Computed values

Q: What does PET-OMat-S (machine-learned potential) give for tetragonal strontium magnesium platinum germanide SrMgPtGe$_2$ (space group I-4m2)?
A: The volume is 21 Å³ per atom.

Q: What does DFT-PBEsol give for tetragonal Ag$_2$ZnSiTe$_4$ (space group I-42m)?
A: The modulus of rigidity (Hill average) is 16.58 GPa, the E$_{Hill}$ is 44.81 GPa, the elastic stiffness c11 is 62.61 GPa, the elastic stiffness c12 is 41.74 GPa, the elastic stiffness c13 is 44.14 GPa and the elastic stiffness c33 is 67.97 GPa.

Task: estimate the r2SCAN+SOC result for Hf3NbCN3 (space group Pm-3m).
Answer: electronic density of states near the Fermi level (within about 0.2 eV) 0.327 states/eV per atom

Task: estimate the r2SCAN+D3(BJ) result for Te2Se (space group R3m) (at 0.5 GPa) (remark: without LO-TO splitting).
Answer: highest phonon wavenumber at q = 0 (without LO–TO splitting) 206 cm⁻¹

Q: What does WC give for CePt5 (space group P6/mmm)?
A: The magnetic moment per atom is 0.1 μB per atom.

Q: What does DFT-PBEsol give for orthorhombic barium magnesium arsenide Ba$_2$MgAs$_2$ (space group Cmc2$_1$)?
A: The calculated E$_g$ is 0.8 eV.

Task: estimate the DFT-PBEsol result for CdIn2GeSb2As2 (space group Fmm2).
Answer: transverse acoustic velocity v$_T$ in polycrystalline form 2.008 km/s and Debye temperature Θ$_D$ from the average sound velocity 216.0 K

Q: What does HSEsol+SOC give for ZnP2 (space group Pna21)?
A: The bulk modulus is 80 GPa.
As measured, ZnP2 (P41212) has a bulk modulus of 63.6 GPa (single crystal, ultrasonic velocities).

Task: estimate the DFT-PBEsol result for IrSnTe4 (space group P-1).
Answer: electronic density of states near the Fermi level (within about 0.4 eV) 0.413 states/eV per atom

Task: estimate the DFT-r2SCAN result for rhombohedral HfGe$_3$Si$_2$N$_8$ (space group R3m).
Answer: effective mass of electrons 0.39 mₑ

Task: estimate the DFT-r2SCAN result for omega-phase Ti.
Answer: electronic density of states near the Fermi level (within about 0.2 eV) 0.841 states/eV per atom, mean carrier speed at the Fermi energy 2.153 10⁵ m/s, polarization-averaged intraband plasma energy 2.755 eV, ab-plane unscreened plasma frequency 2.718 eV, bare c-axis plasma frequency ω$_p$,c 2.828 eV and bulk resistivity × MFP, directional mean 19.05 10⁻¹⁶ Ω m²
When Ti (P63/mmc) is measured, the plasma energy is 2.52 eV (Drude fit by eye to infrared optical constants).

Q: What does PET-MAD-S 1.6+D3(BJ) (machine-learned potential) give for delafossite YCuO$_2$ (space group R-3m) (uniaxial strain ε = -1% along [11-20])?
A: The volume is 15 Å³ per atom.

Q: What does DFT-HSE06 give for Na2In2TeSe3 (space group C2)?
A: The softest optical mode frequency at q = 0 (negative if unstable) is 47.30 cm⁻¹.

Q: What does DFT-PBEsol give for Zr3SiSe (space group Cmcm) (+2.4% biaxial strain in the (001) plane)?
A: The volume is 21 Å³ per atom.

Task: estimate the DFT-HSE06 result for tetragonal PdAuAgIn intermetallic (space group I-4m2).
Answer: electronic density of states near the Fermi level (within about 0.2 eV) 0.302 states/eV per atom and mean carrier speed at the Fermi energy 12.17 10⁵ m/s

Q: What does PET-OMat-S (machine-learned potential) give for KAgH3 (space group I4/mmm)?
A: The softest optical mode frequency at q = 0 (negative if unstable) is 67.65 cm⁻¹.

Q: What does SG4 give for 33R-SiC (+3% (0001) biaxial strain, out-of-plane dimension fixed)?
A: The total energy per atom referenced to zero strain is 33.17 meV per atom and the avg. in-plane stress (+ = tension) is 16.25 GPa.

Task: estimate the rMS-RPBEl result for VAlO2 (space group R-3m) (remark: doubtful: the cells may be in different spin or electronic states, so their differences needn't come from the stated change).
Answer: formation energy from the elements -1.8 eV per atom

Q: What does DFT-PBEsol give for Al3As2Sb (space group Imm2) (+1.5% biaxial strain in the (010) plane)?
A: The calculated minimum vertical band gap is 1.057 eV.

Task: estimate the DFT-r2SCAN result for orthorhombic Cs$_2$HgIBr$_3$ (space group Immm).
Answer: volume 43 Å³ per atom

Q: What does DFT-r2SCAN give for trigonal La$_2$Ag$_3$NiAl$_2$ intermetallic (space group P3m1)?
A: The phonon-limited basal-plane resistivity at 300 K is 32.58 μΩ·cm, the phonon-limited electrical resistivity ρ$_c$ at 300 K is 159.5 μΩ·cm, the electron-phonon coupling strength λ is 0.614 and the electron mean free path at 300 K is 4.408 nm.

Q: What does HISS give for monoclinic barium bismuth arsenide BaBiAs (space group P2$_1$/m) (with the lattice vectors of BaSbAs)?
A: The calculated E$_g$ is 0.0 eV.

Q: What does DFT-HSE06 give for monoclinic Ag$_3$Co$_3$Se$_5$S (space group Cm)?
A: The calculated E$_g$ is 0.7 eV.

Task: estimate the DFT-HSE06 result for tetragonal Sc$_3$Ru$_2$Ni intermetallic (space group P4/mmm).
Answer: volume 16 Å³ per atom